Hf3ZrCN3 in Pmmm
functional: PBEsol
elastic Debye temperature: 562.3 K

ZnCdSSe in R3m, uniaxial strain ∥ [0001]: -1.5%
functional: WC
calculated smallest direct gap: 0.546 eV
lab value: Cd0.5Zn0.5S0.5Se0.5 (wurtzite, P63mc): band gap = 2.43 eV (film, 300 K, optical transmission)

Cs2CN2 in C2/m
functional: PBEsol
static permittivity: 9.7

AlGaP2 in C2/m
functional: GFN1-xTB (tight binding)
volume: 23.1 Å³ per atom

Cs3TeO3F3 in R3
functional: r2SCAN
static permittivity: 8.7

In3GaAs2Bi2 in Pmm2
functional: PET-OMAD-S (machine-learned potential)
energy of formation: -0.04 eV per atom

Ta2GeP in Pc
functional: r2SCAN
calculated band gap: 0.00 eV

GaAlCu6 in P-6m2
functional: LDA
density of states within about 0.2 eV of the Fermi level: 0.303 states/eV per atom

NbHfLuO6 in P-31c
functional: PBEsol
mean electron mass: 1.28 electron masses

ScNa2Cl5 in P4/mmm
functional: PBEsol
remark: doubtful
hole mass (harmonic mean over directions): 1.351 m_e

Ga4Te3Se in Pm
functional: PET-OMAD-S+D3(BJ) (machine-learned potential)
volume: 26.7 Å³ per atom

Al3Cu2NiZrY2 in Amm2
functional: HSE06
remark: doubtful: it relaxed to a cell whose proportions differ from the given one's by over 8%
energy of formation: -0.53 eV per atom

HfTiSe2Te2 in Pm
functional: vdW-DF-C09
density of states within about 0.2 eV of the Fermi level: 0.318 states/eV per atom

NaCsI2 in P4/nmm
functional: r2SCAN
lowest optical phonon at the zone centre (negative if imaginary): 17.76 cm⁻¹

ZnSr2BaSi2O8 in P-3m1, -1.5% (11-20) biaxial strain
functional: r2SCAN
energy relative to the unstrained cell: 4.474 meV/atom
mean in-plane stress, positive in tension: -3.737 GPa

Ag2TeF6 in R-3
functional: HSE06+D3(BJ)
calculated band gap: 4.30 eV